Ni2AuIn [P4/mmm] / DFT-LDA (remark: doubtful: the average over energy may be far from the value at the Fermi level itself, and can even change the other way) / density of states within about 0.4 eV of the Fermi level: 0.612 states/eV per atom
Zr2Rh2Au [P4/mbm], (100) surface, 11.0 Å film / DFT (r2SCAN) (remark: doubtful: the cells may differ in a second way, such as a distortion that only some of them made, so their differences needn't come from the stated change) / work function: 3.67 eV
orthorhombic ordered In₀.₅Ga₀.₃₇₅Al₀.₁₂₅N [Cmm2], lead atom occupying an indium lattice site (site 3 of 3), 1 out of 8 / DFT (PBEsol) / theoretical widest gap near the Fermi level: 0.352 eV / theoretical gap between filled and empty levels: 0.000 eV
hexagonal Sc₆ZnTe₂ (scandium zinc telluride) [P-62m], (10-10) face, t_film = 6.7 Å / r²SCAN+SOC / density of states within about 0.2 eV of the Fermi level: 1.152 states/eV per atom
tetragonal La₂Au₄GaSi₃ (lanthanum gold gallium silicide) [P-4m2], lead atom occupying a silicon lattice site (4-fold site), 1 out of 12 / hybrid DFT (HSE06) / density of states within about 0.4 eV of the Fermi level: 0.286 states/eV per atom
Yb2Pd3Ir [R-3m] / DFT (r2SCAN) (remark: doubtful: two programs disagree under PBEsol) / volume: 17.8 Å³ per atom
orthorhombic intermetallic CrAl(110) [Imma], t_film = 3.7 Å / DFT (r2SCAN) (remark: doubtful: it includes the strain energy of another functional's geometry) / surface energy: 2.52 J/m²
monoclinic Sr₂YO₃ (strontium yttrium oxide) [C2/m] / hybrid DFT (HSE06) / volume: 15.7 Å³ per atom
monoclinic TiSn₃S₈ (titanium tin sulfide) [P2/m], nanosheet, layer number N = 1 / HSE06+D3 / cleavage energy: 0.22 J/m²
monoclinic PbMnBr₄ (lead manganese bromide) [P2/m], nanosheet, 3-layer slab / DFT-LDA / magnetic moment: 0.83 μB per atom
CaPdSi [P21/c] / BEEF-vdW / density of states within about 0.4 eV of the Fermi level: 0.392 states/eV per atom
monoclinic ordered Ga₀.₁₂₅Al₀.₈₇₅P₀.₈₇₅As₀.₁₂₅ [Cm], neutral phosphorus vacancy defect (site 7 of 7), pure-element reservoirs, 32-atom supercell / hybrid DFT (HSE06) (remark: doubtful: it includes the strain energy of another functional's geometry) / formation energy: 4.14 eV
rhombohedral PdNi₃Se₆ (palladium nickel selenide) [R3] / BEEF-vdW / density of states within about 0.4 eV of the Fermi level: 0.588 states/eV per atom
triclinic FeSi₄P₄ [P1], ruthenium atom occupying an iron lattice site, 1 out of 4 / DFT (r2SCAN) / theoretical widest gap near the Fermi level: 1.363 eV / theoretical gap between filled and empty levels: 1.363 eV; vs measured: undoped FeSi4P4 (P1): band gap = 1.18 eV (powder, diffuse reflectance)
tetragonal rubidium silver bismuth chloride(100) [I4/m], t_film = 3.7 Å / SG4 / ionization energy: 5.27 eV
rhombohedral CsPtF₆ (cesium platinum fluoride) [R-3m] / HSEsol+SOC / theoretical band gap: 0.00 eV
monoclinic ordered Al₀.₈Ga₀.₂P₀.₄As₀.₆ [Cm] / GFN1-xTB (tight binding) / volume: 21.8 Å³ per atom
rhombohedral intermetallic Hf₂Mo₃Cr [R-3m] / DFT (r2SCAN) / lattice constant a: 5.294 Å / lattice constant c: 12.68 Å
monoclinic Ge₂SnF₈ [C2/m] / vdW-DF-cx / hole mass (harmonic mean over directions): 2.190 m_e
rhombohedral Al₂B₅N₇ [R3m], zinc atom occupying a boron lattice site (site 2 of 5), 20% Zn substitution / PBEsol+SOC (remark: doubtful) / net spin moment of the cell: 0.240 μB / largest spin moment on one atom: 0.143 μB / largest orbital moment on one atom, in size: 0.001 μB
MgYPt2Si2 [P-3m1], (11-20) surface, 8.4 Å film / hybrid DFT (HSE06) / work function: 4.35 eV
trigonal Ti₂CoNi₂Si₄ (titanium cobalt nickel silicide) [P3m1] / hybrid DFT (HSE06) / density of states within about 0.2 eV of the Fermi level: 0.213 states/eV per atom
NbIr [P4/mmm] / OFR2 / density of states within about 0.4 eV of the Fermi level: 0.851 states/eV per atom
trigonal intermetallic Co₇Ag₅Cu₂ [P3m1] / DFT (PBEsol) / lattice constant a: 2.637 Å / lattice constant c: 30.11 Å
NbW2Mo4 [Fmmm], (110) surface, 6.4 Å film / DFT-LDA (remark: doubtful: it includes the strain energy of another functional's geometry) / surface energy: 3.76 J/m²
cubic tellurium(001) [Pm-3m], t_film = 6.5 Å / r²SCAN+SOC (remark: doubtful: it includes the strain energy of another functional's geometry) / surface energy: 0.26 J/m²
orthorhombic intermetallic Pt₃Ni₄(010) [Immm], t_film = 7.1 Å / WC / magnetic moment: 0.57 μB per atom
hexagonal Ti₅P₃ (titanium phosphide) [P6₃/mcm] / r²SCAN+SOC / density of states within about 0.4 eV of the Fermi level: 0.795 states/eV per atom
Mg2ZrRh [I4/mmm] / hybrid DFT (HSE06) / theoretical band gap: 0.00 eV
tetragonal intermetallic IrCo₈(001) [I4/mmm], t_film = 3.5 Å / HSEsol (remark: doubtful) / density of states within about 0.2 eV of the Fermi level: 0.351 states/eV per atom / spin polarisation near the Fermi level: -27.90 %
monoclinic ordered Hf₂TiSi₁.₅Ge₀.₅ [Cm] / DFT (r2SCAN) / density of states within about 0.4 eV of the Fermi level: 0.596 states/eV per atom / energy of mixing from Hf2TiSi2 and Hf2TiGe2 in the C2/m structure: 11.70 meV/atom
Rb2MnCl6 [Fm-3m], I substituting for Cl, 1 in 24 / vdW-DF-cx / net spin moment of the cell: 12 μB / largest spin moment on one atom: 2.927 μB